| compound | space group | case | measured | functional | remark | result |
|---|---|---|---|---|---|---|
| Sn2SiS2Se4 | P3m1, trigonal | external pressure of 2 GPa | - | HSE06+D3 | - | lattice constant a 3.606 Å; unit-cell edge length c 17.70 Å; D_calc 5.379 g/cm³; average nearest-neighbour interatomic distance 2.550 Å; shortest S–X distance (X in the first shell) 2.411 Å; maximum first-shell S–neighbour separation r_max 2.547 Å |
| RbTlS2 | P-6m2 | - | - | HSE06 | - | lattice constant a 5.143 Å; unit-cell edge length c 5.778 Å; D_calc 4.440 g/cm³; average nearest-neighbour interatomic distance 2.706 Å |
| ordered Mg0.5Cd0.5S0.5Se0.5 | P3m1, trigonal | external pressure of 3 GPa | - | r2SCAN | - | lattice constant a 4.119 Å; unit-cell edge length c 20.06 Å; D_calc 4.188 g/cm³; average nearest-neighbour interatomic distance 2.507 Å; shortest Cd–X distance (X in the first shell) 2.506 Å; maximum first-shell Cd–neighbour separation r_max 2.582 Å |
| TeO3 (tellurium(VI) oxide) | R-3c, rhombohedral | -3% equibiaxial strain in (0001) | unstrained TeO3 (R-3c): a = 4.9, c = 13.02 Å (powder X-ray diffraction) | r2SCAN | doubtful: two programs disagree under PBEsol | lattice constant a 4.788 Å; unit-cell edge length c 13.31 Å; average nearest-neighbour interatomic distance 1.909 Å; shortest Te–X distance (X in the first shell) 1.909 Å; maximum first-shell Te–neighbour separation r_max 1.909 Å; strain along the (0001) plane normal 1.906 % |
| ordered ZnSn0.5Si0.5As2 | I-42m, tetragonal | external pressure of 1.5 GPa | - | HSE06 | - | lattice constant a 5.670 Å; unit-cell edge length c 11.42 Å; D_calc 5.222 g/cm³; average nearest-neighbour interatomic distance 2.413 Å; shortest Zn–X distance (X in the first shell) 2.439 Å; maximum first-shell Zn–neighbour separation r_max 2.439 Å |
| BaMgIn3 | I-4m2, tetragonal | -0.5% equibiaxial strain in (001) | - | r2SCAN | - | lattice constant a 4.814 Å; unit-cell edge length c 12.64 Å; D_calc 5.735 g/cm³; average nearest-neighbour interatomic distance 3.074 Å; shortest Ba–X distance (X in the first shell) 3.696 Å; maximum first-shell Ba–neighbour separation r_max 3.973 Å |
| δ-tungsten mononitride | - | - | a = 2.893, c = 2.826 Å (hexagonal, WC type (Bh), possibly oxygen-containing), density = 15940 kg/m³, or 15.94 g/cm³ (hexagonal) | r2SCAN | - | lattice constant a 2.857 Å; unit-cell edge length c 2.900 Å; D_calc 16.03 g/cm³; average nearest-neighbour interatomic distance 2.196 Å; average distance d_avg from N to the 6 nearest atoms 2.196 Å |
| SbN9 | R-3 | at 2 GPa | - | r2SCAN+D3(BJ) | - | lattice constant a 7.033 Å; unit-cell edge length c 18.37 Å; D_calc 3.138 g/cm³; average nearest-neighbour interatomic distance 1.261 Å; shortest Sb–X distance (X in the first shell) 2.163 Å; maximum first-shell Sb–neighbour separation r_max 2.163 Å |
| BaRhSbO6 | P312, trigonal | - | - | HSE06 | - | lattice constant a 5.252 Å; unit-cell edge length c 5.762 Å; D_calc 5.526 g/cm³; average nearest-neighbour interatomic distance 2.032 Å |
| MgZn5Se4Te2 | P31m, trigonal | - | - | r2SCAN | - | lattice constant a 7.172 Å; unit-cell edge length c 6.804 Å; D_calc 5.053 g/cm³; average nearest-neighbour interatomic distance 2.497 Å |
| chalcopyrite ZnSiAs2 | I-42d | at 1.5 GPa | ZnSiAs2 (chalcopyrite, I-42d) at ambient pressure: a = 5.606, c = 10.886 Å (298 K), density = 4.7 g/cm³ | PBEsol | - | lattice constant a 5.559 Å; unit-cell edge length c 10.86 Å; D_calc 4.815 g/cm³; average nearest-neighbour interatomic distance 2.373 Å; shortest As–X distance (X in the first shell) 2.357 Å; maximum first-shell As–neighbour separation r_max 2.421 Å |
| ordered Ga0.25Al0.75As0.5P0.25Sb0.25 | Pm, monoclinic | - | - | HSE06 | - | lattice constant a 7.048 Å; unit cell dimension b 4.066 Å; unit-cell edge length c 7.055 Å; D_calc 3.950 g/cm³; average nearest-neighbour interatomic distance 2.450 Å; β (conventional cell) 109.5 deg |
| Ga3BN2P2 | Pm | - | - | r2SCAN | - | lattice constant a 5.542 Å; unit cell dimension b 3.329 Å; unit-cell edge length c 5.896 Å; D_calc 4.732 g/cm³; average nearest-neighbour interatomic distance 1.886 Å; β (conventional cell) 90.09 deg |
| ferroelectric lithium metaniobate | R3c, rhombohedral | - | a = 5.148, c = 13.863 Å (single crystal, congruent composition), density = 4.64 g/cm³ (298 K) | r2SCAN | - | lattice constant a 5.138 Å; unit-cell edge length c 13.88 Å; D_calc 4.641 g/cm³; average nearest-neighbour interatomic distance 1.913 Å; shortest O–X distance (X in the first shell) 1.878 Å; maximum first-shell O–neighbour separation r_max 2.239 Å |
| ordered SrSn2Te2.5S0.5 | C2/m, monoclinic | - | - | HSE06 | - | lattice constant a 7.799 Å; unit cell dimension b 13.63 Å; unit-cell edge length c 7.804 Å; D_calc 5.593 g/cm³; average nearest-neighbour interatomic distance 3.098 Å; β (conventional cell) 109.1 deg |
| CdCN2 (cadmium carbodiimide) | R-3m, rhombohedral | - | a = 3.532, c = 14.555 Å (diffraction) | r2SCAN | - | lattice constant a 3.556 Å; unit-cell edge length c 14.58 Å; D_calc 4.754 g/cm³; average nearest-neighbour interatomic distance 1.517 Å |
| Ru3ZnSiGe | I4/mmm, tetragonal | - | - | PBEsol | - | lattice constant a 4.176 Å; unit-cell edge length c 17.90 Å; D_calc 9.986 g/cm³; average nearest-neighbour interatomic distance 2.517 Å |
| MgSe2 | Pnnm, orthorhombic | - | - | PBEsol | - | lattice constant a 5.207 Å; unit cell dimension b 6.442 Å; unit-cell edge length c 4.076 Å; D_calc 4.427 g/cm³; average nearest-neighbour interatomic distance 2.486 Å; shortest interatomic distance involving Mg 2.690 Å |
| Cs2SCl4Br2 | I4/mmm, tetragonal | - | - | r2SCAN | - | lattice constant a 7.525 Å; unit-cell edge length c 10.14 Å; D_calc 3.467 g/cm³; average nearest-neighbour interatomic distance 2.679 Å; average Cl nearest-neighbor distance 2.342 Å |
| TiIrZnAl | F-43m, cubic | ε_[111] = -3%, uniaxial | - | r2SCAN | - | lattice constant a 6.088 Å; D_calc 9.796 g/cm³; average nearest-neighbour interatomic distance 2.557 Å; shortest Al–X distance (X in the first shell) 2.552 Å; maximum first-shell Al–neighbour separation r_max 2.664 Å; mean transverse strain ε_trans 0.700 % |
| ZrCoNiZn | F-43m, cubic | - | - | r2SCAN | - | lattice constant a 6.018 Å; D_calc 8.359 g/cm³; average nearest-neighbour interatomic distance 2.606 Å |
| ordered Cd0.5Mg0.5S0.5Te0.5 | Pmm2, orthorhombic | -2.25% equibiaxial strain in (100) | - | r2SCAN | doubtful: a label or description may not fit the structure that was computed | lattice constant a 4.253 Å; unit cell dimension b 4.472 Å; strain along the (100) plane normal 2.248 % |
| Rh3CuAl2 | P4/mmm, tetragonal | - | - | r2SCAN | - | lattice constant a 2.967 Å; unit-cell edge length c 8.879 Å; D_calc 9.052 g/cm³; average nearest-neighbour interatomic distance 2.543 Å; average distance d_avg from Cu to the 14 nearest atoms 2.742 Å |
| tellurantimony (antimony tritelluride) | - | ε_[1-100] = +0.8%, uniaxial | unstrained Sb2Te3 (rhombohedral, R-3m): density = 6.52 g/cm³ (298 K); unstrained Sb2Te3 (tetradymite, R-3m): a = 4.25, c = 30.3 Å (298 K) | r2SCAN+D3(BJ) | - | lattice constant a 4.304 Å; unit-cell edge length c 30.84 Å; D_calc 6.337 g/cm³; average nearest-neighbour interatomic distance 3.031 Å; shortest Te–X distance (X in the first shell) 2.998 Å; maximum first-shell Te–neighbour separation r_max 3.167 Å |